Calculated properties

compound, space group, system, method, remark, result, experiment
B6P, R-3m, "+2% biaxial strain in the (10-10) plane, other dimensions held", PBEsol, -, mean distance to the closest neighbouring atom 1.784 Å; minimum first-shell distance around P 1.920 Å; distance from P to its farthest first-shell neighbor 1.939 Å, -
InLiH2F2, "R3m, rhombohedral", -, SevenNet-l3i5+D3(BJ) (machine-learned potential), -, E_f -1.18 eV per atom, -
GePb2, I-4m2, -, PBEsol, -, E_f 0.31 eV per atom, -
MgTiO3 (magnesium titanium trioxide), "Imma, orthorhombic", -, LDA, -, volume 9.9 Å³/atom, MgTiO3 (R-3): volume 10.25 Å³/atom (diffraction)
CrNbTe4, -, "sheet, strained +4% along both in-plane axes", PBE, -, mean distance to the closest neighbouring atom 2.759 Å; vertical height h between the lowest and highest atoms 3.460 Å; minimum first-shell distance around Cr 2.748 Å; distance from Cr to its farthest first-shell neighbor 2.749 Å, -
FeBi2Se4, -, "sheet, strained +1.5% along both in-plane axes", MS2, -, work function 5.10 eV, -
Sn2GeSi7, "R3m, rhombohedral", -, PET-OMAD-S (machine-learned potential), -, E_f 0.10 eV per atom, -
AlGa5N6, "P-6m2, hexagonal", -, LDA, -, calculated bandgap 1.55 eV, -
HfSiC2, "P3m1, trigonal", -, MACE-MPA-0 (machine-learned potential), without LO-TO splitting, maximum zone-center phonon frequency (no LO-TO splitting) 767 1/cm, -
Hf2MoCN2, "P3m1, trigonal", -, PBEsol, -, a-axis length 3.172 Å; c lattice constant 7.658 Å; calculated density 12.27 g/cm^3; mean distance to the closest neighbouring atom 2.182 Å; minimum first-shell distance around N 2.151 Å; distance from N to its farthest first-shell neighbor 2.312 Å, -
K4ZnP2, R-3m, "+4.5% biaxial strain in the (0001) plane, other dimensions held", B3LYP, -, calculated bandgap 1.89 eV, -
InGaAl4As6, "C222, orthorhombic", under biaxial strain of +1.2% in the (001) plane, PBEsol, -, volume 24.0 Å³/atom, -
Fe7Pt, "Im-3m, cubic", at the lattice parameters of Fe7Co, LDA, -, max. atomic spin moment m_s 2.013 μB, -
Al2TiO5 (dialuminium titanium pentaoxide), "Cmc2_1, orthorhombic", +3% strain applied along the [010] axis, PET-MAD-S 1.6 (machine-learned potential), -, strain-induced change in total energy 7.933 meV per atom; uniaxial tensile stress (negative in compression) 8.117 GPa, -
KNbO3 (potassium metaniobate), "Amm2, orthorhombic", -, PBEsol, -, calculated bandgap 2.14 eV, -
ZrCrN2, "P-6m2, hexagonal", -, PBEsol, doubtful, average DOS within approximately ±0.2 eV of the Fermi level 0.456 states/eV per atom, -
Co2GeSi, "P4/mmm, tetragonal", at 8 GPa, PBE, -, net magnetization 0.21 μ_B/atom, -
Ir2GeSi, "P4/mmm, tetragonal", -, PET-OMat-S (machine-learned potential), -, volume 14.5 Å³/atom, -
PtPdSi2, "Pmc2_1, orthorhombic", +1.5% strain applied along the [010] axis, PBE, -, distance from Si to its farthest first-shell neighbor 2.834 Å; mean ε_trans -0.535 %, -
Ta3SnS6, "P6_3/mcm, hexagonal", under biaxial strain of -3% in the (0001) plane, PBE, -, average DOS within approximately ±0.4 eV of the Fermi level 0.282 states/eV per atom; strain-induced change in total energy 25.68 meV per atom; average in-plane stress (σ_xx + σ_yy)/2 (tensile > 0) -6.522 GPa, -
Zn3SSe2, "Imm2, orthorhombic", -, PBEsol, doubtful: it includes the strain energy of another functional's geometry, E_f -0.70 eV per atom, -
cubic Ag2O, Pn-3m, +2.4% shear strain between [001] and [110], PBEsol, -, mean distance to the closest neighbouring atom 2.038 Å; minimum first-shell distance around Ag 2.037 Å; distance from Ag to its farthest first-shell neighbor 2.040 Å, -
boron subarsenide (B6As), -, -, PBEsol, -, static k value 8.2, -
Tl2SnF6, "P-3m1, trigonal", at the lattice parameters of Cs2SnF6, WC, -, calculated bandgap 4.56 eV, -